Relaxed structures from a DFT study of interstitial Cr in AlP (F-43m)

They can include metastable forms and reference structures, such as a clean host or a free molecule. Learned potentials proposed many of the starting structures, and made any amorphous part.

A periodic cell (Al27CrP27, charge -1, net moment 3 μB), relaxed in DD-RSH-CAM:
55
Lattice="-8.2175 0 8.2175 0 8.2175 8.2175 -8.2175 8.2175 0" pbc="T T T"
Al -0.034 0.025 0.035
Al -2.712 2.697 0.033
Al -5.488 5.486 0.065
Al -2.707 0.024 2.71
Al -5.483 2.735 2.747
Al -0.029 2.698 2.713
Al -2.74 5.473 2.746
Al -5.481 8.214 2.747
P -4.111 4.107 4.109
P -6.848 6.85 4.11
P -9.587 9.589 4.113
Al -5.479 0.041 5.481
Al -8.217 2.736 5.483
Al -10.896 5.49 5.472
Al -5.479 5.47 5.482
Al -0.066 5.487 5.489
Al -8.217 8.214 5.476
Al -2.742 8.215 5.488
Al -5.481 10.881 5.482
Al -10.959 10.954 5.479
P -6.848 4.108 6.852
P -9.579 6.86 6.855
P -4.11 6.85 6.854
P -12.318 9.596 6.856
P -6.859 9.58 6.858
P -9.596 12.32 6.856
Al -8.22 5.474 8.216
Al -10.959 8.207 8.22
Al -5.478 8.214 8.219
Al -13.693 10.953 8.217
Al -8.223 10.953 8.222
Al -10.957 13.686 8.222
P -9.588 4.114 9.589
P -12.32 6.855 9.603
P -6.859 6.856 9.575
P -15.058 9.588 9.59
P -9.589 9.588 9.591
P -4.118 9.589 9.59
P -12.32 12.32 9.587
P -6.857 12.32 9.594
P -9.586 15.062 9.59
Al -5.471 5.49 10.897
Al -8.217 8.208 10.962
Al -10.954 10.953 10.961
Al -8.219 13.686 10.962
P -9.601 6.861 12.323
P -12.318 9.58 12.323
P -6.858 9.597 12.324
P -15.104 12.3 12.287
P -9.582 12.322 12.325
P -12.287 15.119 12.281
Cr -13.695 13.691 13.7
P -9.589 9.59 15.065
P -12.291 12.297 15.109
P -15.112 15.116 15.11

A periodic cell (Al27CrP27, charge +4, net moment 2 μB), relaxed in DD-RSH-CAM:
55
Lattice="-8.2175 0 8.2175 0 8.2175 8.2175 -8.2175 8.2175 0" pbc="T T T"
Al -0.081 0.085 0.083
Al -2.694 2.72 0.071
Al -5.504 5.49 0.176
Al -2.689 0.084 2.678
Al -0.076 2.715 2.691
Al -5.487 2.763 2.766
Al -8.216 5.481 2.769
Al -2.771 5.496 2.772
Al -5.502 8.227 2.774
P -4.128 4.112 4.131
P -6.862 6.842 4.124
P -9.598 9.603 4.145
Al -5.492 0.162 5.494
Al -8.212 2.761 5.492
Al -2.769 2.76 5.495
Al -10.81 5.492 5.478
Al -5.49 5.507 5.493
Al -0.174 5.493 5.507
Al -8.215 8.227 5.483
Al -2.762 8.23 5.502
Al -5.493 10.835 5.49
P -6.852 4.112 6.856
P -4.119 6.844 6.861
P -9.578 6.875 6.878
P -12.317 9.607 6.885
P -6.878 9.575 6.878
P -9.62 12.305 6.881
Al -5.49 2.759 8.217
Al -8.21 5.497 8.21
Al -2.763 5.482 8.216
Al -10.964 8.237 8.24
Al -5.48 8.23 8.213
Al -8.239 10.961 8.241
P -9.6 4.156 9.6
P -12.325 6.875 9.628
P -6.877 6.876 9.575
P -15.055 9.605 9.608
P -9.601 9.583 9.601
P -4.143 9.606 9.592
P -12.315 12.305 9.577
P -6.884 12.303 9.624
P -9.599 15.037 9.602
Al -5.478 5.489 10.804
Al -8.235 8.241 10.961
Al -10.96 10.961 10.963
P -9.622 6.875 12.321
P -12.32 9.574 12.326
P -6.882 9.61 12.316
P -15.079 12.332 12.335
P -9.579 12.302 12.321
P -12.334 15.044 12.344
Cr -13.71 13.7 13.705
P -9.604 9.606 15.061
P -12.331 12.331 15.093
P -15.074 15.042 15.084

A periodic cell (Al27CrP27, charge -2, net moment 2 μB), relaxed in DD-RSH-CAM:
55
Lattice="-8.2175 0 8.2175 0 8.2175 8.2175 -8.2175 8.2175 0" pbc="T T T"
Al -0.031 0.014 0.031
Al -2.713 2.712 0.029
Al -5.49 5.482 0.059
Al -2.712 0.013 2.714
Al -0.029 2.713 2.715
Al -2.74 5.475 2.743
Al -5.482 8.212 2.74
P -4.109 4.106 4.112
P -6.851 6.85 4.111
P -9.586 9.587 4.109
Al -5.478 0.053 5.483
Al -10.904 5.481 5.47
Al -5.478 5.473 5.482
Al -0.055 5.479 5.492
Al -8.221 8.212 5.48
Al -2.738 8.211 5.483
Al -10.953 10.95 5.481
Al -5.481 10.906 5.479
P -6.85 4.107 6.85
P -4.109 6.85 6.853
P -9.582 6.855 6.857
P -12.319 9.599 6.86
P -6.85 9.578 6.852
P -9.592 12.318 6.859
Al -8.218 5.474 8.221
Al -10.957 8.213 8.222
Al -5.476 8.212 8.224
Al -13.7 10.949 8.224
Al -8.213 10.949 8.219
Al -10.957 13.688 8.222
P -9.591 4.116 9.589
P -12.322 6.857 9.597
P -6.856 6.856 9.581
P -15.071 9.587 9.593
P -9.587 9.591 9.591
P -4.107 9.588 9.588
P -12.321 12.317 9.583
P -6.855 12.319 9.597
P -9.588 15.058 9.59
Al -5.47 5.478 10.903
Al -8.216 8.213 10.961
Al -10.96 10.949 10.963
Al -5.477 10.949 10.958
Al -8.219 13.689 10.961
P -9.595 6.856 12.323
P -12.327 9.578 12.327
P -6.858 9.6 12.321
P -15.111 12.302 12.283
P -9.584 12.319 12.322
P -12.295 15.123 12.289
Al -8.221 10.95 13.701
Cr -13.697 13.696 13.7
P -9.592 9.588 15.068
P -12.29 12.301 15.109
P -15.106 15.124 15.104

A periodic cell (Al27CrP27, charge +4, net moment 4 μB), relaxed in DD-RSH-CAM:
55
Lattice="-8.2175 0 8.2175 0 8.2175 8.2175 -8.2175 8.2175 0" pbc="T T T"
Al -0.083 0.087 0.08
Al -2.699 2.727 0.066
Al -5.498 5.493 0.17
Al -2.687 0.087 2.681
Al -0.072 2.725 2.693
Al -5.484 2.762 2.767
Al -8.212 5.484 2.772
Al -2.771 5.496 2.772
Al -5.501 8.229 2.772
P -4.125 4.109 4.129
P -6.857 6.843 4.126
P -9.595 9.6 4.139
Al -5.492 0.159 5.493
Al -8.215 2.762 5.497
Al -2.766 2.76 5.49
Al -10.813 5.492 5.487
Al -5.49 5.499 5.493
Al -0.172 5.492 5.5
Al -8.211 8.229 5.483
Al -2.769 8.23 5.503
Al -5.49 10.849 5.493
P -6.854 4.109 6.857
P -4.123 6.844 6.859
P -9.573 6.876 6.877
P -12.32 9.602 6.882
P -6.874 9.578 6.877
P -9.619 12.302 6.88
Al -5.495 2.76 8.217
Al -8.21 5.496 8.212
Al -2.769 5.482 8.213
Al -10.962 8.234 8.239
Al -5.478 8.23 8.213
Al -8.237 10.959 8.241
P -9.602 4.151 9.599
P -12.325 6.877 9.628
P -6.875 6.878 9.573
P -15.062 9.6 9.607
P -9.599 9.581 9.602
P -4.136 9.602 9.593
P -12.32 12.302 9.581
P -6.879 12.302 9.622
P -9.6 15.028 9.6
Al -5.482 5.492 10.809
Al -8.234 8.235 10.965
Al -10.96 10.959 10.964
P -9.626 6.877 12.324
P -12.324 9.578 12.326
P -6.879 9.605 12.32
P -15.088 12.322 12.33
P -9.579 12.302 12.322
P -12.313 15.049 12.327
Cr -13.718 13.717 13.699
P -9.606 9.602 15.063
P -12.321 12.327 15.097
P -15.092 15.048 15.103

A periodic cell (Al27CrP27, net moment 2 μB), relaxed in DD-RSH-CAM with forces of up to 0.10 eV/Å left:
55
Lattice="-8.2175 0 8.2175 0 8.2175 8.2175 -8.2175 8.2175 0" pbc="T T T"
Al -2.736 2.727 0.019
Al -10.939 8.2 2.748
Al -2.737 5.476 2.752
Al -5.484 8.233 2.752
Al -8.186 10.942 2.761
P -4.109 4.107 4.112
P -6.855 6.844 4.097
P -9.578 9.59 4.111
Al -5.48 5.478 5.47
Al -8.22 8.201 5.453
Al -10.948 10.955 5.478
Al -10.877 5.582 5.576
Al -5.585 10.844 5.616
P -6.857 4.103 6.827
P -4.102 6.849 6.834
P -12.328 9.586 6.833
P -9.573 12.332 6.838
P -9.54 6.885 6.907
P -6.902 9.518 6.917
Al -8.216 0.003 8.217
Al -5.48 2.729 8.205
Al -8.217 5.43 8.223
Al -11 8.203 8.217
Al -5.432 8.202 8.227
Al -8.219 10.977 8.222
Al -10.937 13.693 8.209
Al -5.494 13.692 8.231
P -6.893 6.886 9.537
P -9.534 9.519 9.529
P -9.578 4.101 9.613
P -12.333 6.85 9.607
P -15.058 9.594 9.585
P -4.105 9.586 9.608
P -12.318 12.333 9.574
P -6.863 12.334 9.602
P -9.587 15.081 9.572
Al -10.85 10.849 10.825
Al -5.554 5.576 10.866
Al -8.216 8.2 10.99
Al -5.486 10.955 10.961
Al -8.256 13.698 10.951
P -9.582 6.844 12.342
P -6.857 9.592 12.329
P -12.328 9.661 12.33
P -15 12.323 12.345
Cr -12.33 12.345 12.324
P -9.657 12.332 12.308
P -12.325 15.058 12.326
Al -10.953 8.232 13.69
Al -5.49 8.201 13.692
Al -8.251 10.947 13.68
Al -16.4 13.692 13.704
P -9.595 9.595 15.069
P -12.334 12.33 15.077
P -15.064 15.076 15.078

A periodic cell (Al27CrP27, net moment 4 μB), relaxed in DD-RSH-CAM:
55
Lattice="-8.2175 0 8.2175 0 8.2175 8.2175 -8.2175 8.2175 0" pbc="T T T"
Al -8.217 8.216 0.003
Al -2.743 5.474 2.747
Al -5.482 8.219 2.741
Al -8.215 10.944 2.741
P -4.109 4.105 4.111
P -6.842 6.844 4.104
P -9.592 9.591 4.112
Al -8.213 8.208 5.445
Al -5.473 5.474 5.477
Al -2.734 8.217 5.483
Al -10.955 10.952 5.483
Al -8.214 13.693 5.494
Al -10.848 5.567 5.588
Al -5.587 10.855 5.588
P -6.843 4.108 6.843
P -4.1 6.845 6.846
P -12.328 9.588 6.846
P -9.531 6.904 6.907
P -6.899 9.533 6.901
P -9.587 12.328 6.851
Al -8.218 5.436 8.219
Al -10.991 8.208 8.225
Al -5.443 8.209 8.214
Al -13.698 10.946 8.219
Al -2.736 10.946 8.222
Al -8.216 10.975 8.22
Al -10.942 13.692 8.222
Al -5.492 13.693 8.219
P -6.909 6.91 9.527
P -9.536 9.533 9.54
P -9.592 4.108 9.598
P -12.335 6.845 9.595
P -15.064 9.592 9.589
P -4.106 9.588 9.594
P -12.325 12.335 9.593
P -6.848 12.328 9.59
P -9.584 15.072 9.587
Al -5.591 5.574 10.848
Al -10.847 10.854 10.855
Al -8.219 13.694 10.947
Al -8.222 8.209 10.997
Al -5.48 10.951 10.957
Al -10.948 16.423 10.955
P -9.591 6.844 12.337
P -12.326 9.608 12.329
P -6.843 9.59 12.329
P -15.062 12.337 12.328
Cr -12.333 12.334 12.323
P -9.589 12.335 12.327
P -12.327 15.057 12.327
Al -8.218 10.944 13.7
Al -13.703 16.423 13.703
P -9.589 9.592 15.069
P -12.329 12.334 15.066
P -15.068 15.073 15.071
